Simulation summary

Chevrel-phase Mo3Te4 by r²SCAN -> volume 26.4 Å³/atom [experiment: volume 24.94 Å³/atom (293 K, diffraction)]
Al2Ga5P4Sb3 (R3m) by r²SCAN -> formation energy -0.32 eV/atom
Al2PSb (I-42d), -2.4% strain along [100], no Poisson relaxation by HSE -> calculated band gap 1.75 eV
PbLa2CaO6 (R-3) by HSE -> calculated band gap 4.21 eV
FeO2I (C2/m) by r²SCAN -> volume 14.4 Å³/atom
CoRh4Si2 (R-3m), 120° spin spiral by HSE -> magnetic moment 0.00 μB/atom
Sn3SeTe2 (I4/mmm) by r²SCAN -> formation energy -0.29 eV/atom
Ba2Ru3O8 (C2/m), -3.6% biaxial strain in the (001) plane by optB88-vdW -> calculated band gap 0.00 eV
Sc4CGa2 (I4/mmm), using the Y4CGa2 cell parameters by GGA-PBEsol -> bulk modulus 16 GPa
Ni3Mo (P63/mmc) by GGA-PBEsol -> lowest optical phonon at the zone centre (negative if imaginary) 130.7 cm⁻¹
hexagonal iron germanide (P6/mmm) by GGA-PBEsol -> density of states within about 0.2 eV of the Fermi level 0.790 states/eV per atom, spin polarisation near the Fermi level -56.06 %, largest spin moment on one atom 1.346 μB [experiment: ordered moment 1.67 μB (hexagonal, for Fe, 4.2 K)]
Ir2Co3Si5 (P4/mmm) by r2SCAN+rVV10 -> magnetic moment 0.25 μB/atom
MoRu2CrN4 (P-3m1) by r²SCAN -> volume 9.6 Å³/atom
Zr2Te (Cmcm), +3% biaxial strain in the (010) plane by HSE -> density of states within about 0.2 eV of the Fermi level 0.432 states/eV per atom, energy relative to the unstrained cell 22.35 meV/atom, mean in-plane stress, positive in tension 5.175 GPa
C6H14N4O6 (P21/c), +4.5% (100) biaxial strain, out-of-plane dimension fixed by SG4 (remark: doubtful) -> hole mass (harmonic mean over directions) 8.632 m_e
MoPd3 (R-3m) by HSEsol -> calculated band gap 0.00 eV